Simulation summary

Measurements on BN (hexagonal (h-BN), P63/mmc) find a smallest direct gap of 6.4 eV (film, 300 K, photocurrent spectroscopy). A (110)-oriented surface of zincblende BN (3.8 Å film) was studied in LDA, where its computed smallest direct gap equals 0.544 eV.
Sn substituting for Bi in a sheet of BiSbSTe2 (1 in 4) was studied in PBE (remark: doubtful), where its substitution energy equals 0.37 eV.
Experiment gives MgGeN2 (Pna21) a density of 4.41 g/cm³ (X-ray density, X-ray powder diffraction). Within PBEsol, MgGeN2 (P3m1, #156) is found to have a lattice constant a of 3.213 Å, a lattice constant c of 5.383 Å, a density of 4.311 g/cm³, a mean distance to the nearest neighbour of 1.884 Å and a shortest distance between two atoms of 1.774 Å.
MgZn4SSe4 (R3m, #160) was studied in r2SCAN, where its lattice constant a equals 4.000 Å and its lattice constant c equals 49.24 Å.
A (110)-oriented surface of HfPtSi (F-43m, #216) (4.3 Å film) was studied in PET-OMAD-S (machine-learned potential), where its surface energy equals 2.08 J/m2.
Within PBE, ordered Hf0.25Ti0.75 (Pmmm, #47) is found to have a formation energy of 0.08 eV/atom.
Within revPBE+D3(BJ), a (11-20)-oriented surface of α-alane (AlH3) (6.7 Å film) is found to have an electron affinity of 4.28 eV.
The (110) surface of WMo3 (P4/mmm) (4.5 Å film) was studied in PBE, where its work function equals 4.43 eV.
Within r2SCAN, LaScGe2Si2 (P2, #3) is found to have a density of states within about 0.4 eV of the Fermi level of 0.413 states/eV per atom.
Experiment gives SnO2 (rutile, P42/mnm) an ionisation energy of 8.5 eV. Within r2SCAN, a (001)-oriented surface of alpha-PbO2-type SnO2 (7.9 Å film) is found to have an ionization energy of 7.51 eV.
Within LDA, the (11-20) surface of Y2ScInN4 (R-3m) (6.7 Å film) is found to have an ionization energy of 3.84 eV.
FeCo8Se3S5 (I4mm) was studied in PBE, where its density of states within about 0.4 eV of the Fermi level equals 0.500 states/eV per atom.